First-principles data

Within MACE-MPA-0 (machine-learned potential), orthorhombic Co3MnPd2Pt2 (Pmmm) is found to have a compression modulus of 173 GPa.

Within MACE-MPA-0 (machine-learned potential), orthorhombic ordered Ta0.75Nb0.25C (Cmmm) is found to have a compression modulus of 373 GPa.

tetragonal Fe6NiPt (P4/mmm) was studied in PET-OMat-S (machine-learned potential) (remark: doubtful: it relaxed to a cell whose proportions differ from the given one's by over 8%), where its compression modulus equals 135 GPa.

When Ir (Fm-3m) is measured, the bulk modulus is 371 GPa (polycrystal, 298 K). hcp Ir (P63/mmc) was studied in PET-OMat-S (machine-learned potential), where its compression modulus equals 335 GPa.

Within SevenNet-l3i5 (machine-learned potential), MgZnO2 (R-3m) is found to have a compression modulus of 161 GPa.

Within GGA-PBE, trigonal ordered Ba0.5Ca0.5Si2 (P-3m1) is found to have a compression modulus of 55 GPa.

PbAl2TiO6 (P4/mmm) was studied in MACE-MPA-0 (machine-learned potential), where its compression modulus equals 169 GPa.

cubic ordered Sn0.25Si0.75C (P-43m) was studied in LDA, where its compression modulus equals 205 GPa.

tetragonal B2HfTa (P4/mmm) (lattice parameters set to HfTaC2 values) was studied in GGA-PBEsol, where its compression modulus equals 321 GPa.

tetragonal CdO4Sn2Zn (P4/mmm) was studied in GGA-PBEsol, where its compression modulus equals 125 GPa.

LiBiO3 (R-3c) was studied in GGA-PBEsol, where its compression modulus equals 116 GPa.

Experiment gives Co (Fm-3m) a bulk modulus of 182 GPa (300 K). Within GGA-PBEsol, Co (Fm-3m) is found to have a compression modulus of 249 GPa.

monoclinic AsGa7P6 (Cm) was studied in PET-MAD-S 1.6 (machine-learned potential), where its compression modulus equals 76 GPa.

Within PET-OMat-S (machine-learned potential), orthorhombic C3N3Ta5Ti (Imm2) is found to have a compression modulus of 275 GPa.

trigonal Cs2F3Na (P-3m1) was studied in GGA-PBEsol, where its compression modulus equals 29 GPa.

VCrSi2 (P21) was studied in vdW-DF, where its compression modulus equals 166 GPa.